DFT results

Compound & Space group & Case & measured & Theory & Remark & Result \\
\hline
LaH$_2$Br & R$\bar{3}$m & on the lattice of LaH2I & - & rev-vdW-DF2 & - & average electron effective mass 3.28 mₑ \\
ordered CdS$_{0.25}$Te$_{0.75}$ & P3m1 & - & - & Stillinger-Weber (force field) & - & bulk elastic modulus 47 GPa \\
Ag3In & I4/mmm & -1.6% uniaxial strain along [001] & - & r2SCAN meta-GGA & - & ⟨ε$_⊥$⟩ 0.719 % \\
BeZn$_4$S$_3$Se$_2$ & R3m & - & - & DFT (PBEsol) & - & directionally averaged hole effective mass (harmonic mean) 0.360 mₑ; polycrystalline shear modulus in the Voigt-Reuss-Hill approximation 33.75 GPa; Hill-averaged Young's modulus 88.01 GPa; elastic stiffness constant C$_{11}$ 123.1 GPa; elastic stiffness constant C$_{12}$ 51.20 GPa \\
C$_4$H$_6$N$_6$O$_3$ & C2/c & - & - & DFT-LDA & - & calculated E$_g$ 2.18 eV \\
LaSH & P-6m2 & at 3 GPa & - & HSE06 hybrid DFT & - & calculated E$_g$ (direct) 3.388 eV; directionally averaged hole effective mass (harmonic mean) 0.380 mₑ \\
ReCo2Ge & Fm-3m & - & - & SCAN & - & net magnetic moment μ 1.22 μB per atom \\
SnH$_2$F$_2$ & C2/c & - & - & r2SCAN+D3(BJ) & doubtful & average electron effective mass 0.88 mₑ \\
NiTiO3 & R32 & R32 order with 12% unlike pairs & NiTiO3 (R-3): volume 10.08 Å³/atom (diffraction) & r2SCAN meta-GGA & - & volume 10.2 Å³ per atom \\
Ag$_2$CdSiSe$_3$Te & Cm & at 1.5 GPa & - & r2SCAN-L & - & average electron effective mass 0.11 mₑ \\
Fr3CuAg2As2 & C2/m & - & - & DFT (PBEsol) & - & average electron effective mass 0.28 mₑ \\
La$_5$ScP$_6$ & C2/m & - & - & PET-OMAD-S (machine-learned potential) & - & enthalpy of formation -1.40 eV atom⁻¹ \\
CsKNa$_2$Zn$_4$P$_4$ & I4mm & - & - & M06-SX & - & calculated E$_g$ (direct) 1.090 eV \\
Hf$_3$Si & Cmcm & - & - & DFT (PBEsol) & - & volume 18.7 Å³ per atom \\
ordered Sc$_2$Te$_{0.75}$Se$_{2.25}$ & C2 & +4.5% biaxial strain in the (010) plane & - & SCAN+rVV10 & - & calculated E$_g$ (direct) 0.784 eV \\
NiCu$_6$ & R$\bar{3}$m & - & - & r2SCAN meta-GGA & - & crystallographic density D$_x$ 9.204 g/cc; ⟨d$_{NN}$⟩ 2.438 Å; unit-cell edge length a 4.003 Å; cell length c 17.16 Å; mean distance between the Cu site and its first-shell neighbors 2.579 Å \\
Ga$_2$CuGeO$_5$ & P3m1 & - & - & rev-vdW-DF2 & - & volume 11.0 Å³ per atom \\
Ir$_3$NiSi$_2$ & P$\bar{4}$m2 & - & - & r2SCAN meta-GGA & - & volume 14.2 Å³ per atom \\
Zn$_4$NiAgGa$_2$ & P4/mmm & - & - & DFT (PBEsol) & - & lowest zone-center optical phonon frequency (negative if imaginary) -66.20 1/cm \\
luzonite (Cu$_3$AsS$_4$) & - & at 1.5 GPa & Cu3AsS4 (I-42m) at ambient pressure: band gap 1.2 eV & HSE06 hybrid DFT & - & calculated E$_g$ (direct) 1.000 eV \\
Sr$_2$YFeO$_6$ & Fm$\bar{3}$m & - & - & LAK & - & net magnetic moment μ 0.30 μB per atom \\
W$_4$Ni & I4/m & - & - & DFT (PBEsol) & - & crystallographic density D$_x$ 17.77 g/cc; ⟨d$_{NN}$⟩ 2.658 Å; unit-cell edge length a 6.803 Å; cell length c 3.206 Å; ⟨d⟩ from the W site to its 8 NNs 2.686 Å \\
Si2H7NS & Cc & +1.5% biaxial strain in the (001) plane & - & HSE06 hybrid DFT & - & calculated E$_g$ 4.06 eV \\
SnGe$_5$ & Cm & at 0.5 GPa & - & r2SCAN meta-GGA & - & unit-cell edge length a 15.29 Å; unit-cell edge length b 4.091 Å; cell length c 9.794 Å; crystallographic density D$_x$ 5.434 g/cc; ⟨d$_{NN}$⟩ 2.482 Å; shortest bond length from Ge to its first coordination sphere 2.428 Å \\
YAgSSe & P21 & at 6 GPa & - & HSE06 hybrid DFT & - & calculated E$_g$ 1.84 eV \\
Na$_3$Tl$_3$Ga$_2$N$_6$ & P$\bar{6}$ & - & - & SevenNet-l3i5 (machine-learned potential) & - & volume 16.2 Å³ per atom \\
ScSn$_2$N$_3$ & P$\bar{3}$m1 & - & - & r2SCAN meta-GGA & - & enthalpy of formation -0.22 eV atom⁻¹ \\
CaC4O4 & I41/amd & -0.8% uniaxial strain along [100] & - & DFT (PBEsol) & - & volume 13.4 Å³ per atom \\
beta-ZrSi & Cmcm & -1% uniaxial strain along [001] & unstrained ZrSi (Cmcm): volume 17.49 Å³/atom (diffraction) & HSE06 hybrid DFT & - & volume 17.4 Å³ per atom \\
Zn$_4$SSe$_2$Te & Pmm2 & at 2 GPa & - & DFT (PBEsol) & doubtful & direction-averaged n(0) 2.761 \\
Ni$_9$GaGe$_2$ & I4/mmm & I4/mmm order with 67% unlike pairs & - & DFT (PBEsol) & - & volume 11.0 Å³ per atom \\
Co2Al2Ge & P-3m1 & - & - & r2SCAN meta-GGA & - & enthalpy of formation -0.34 eV atom⁻¹ \\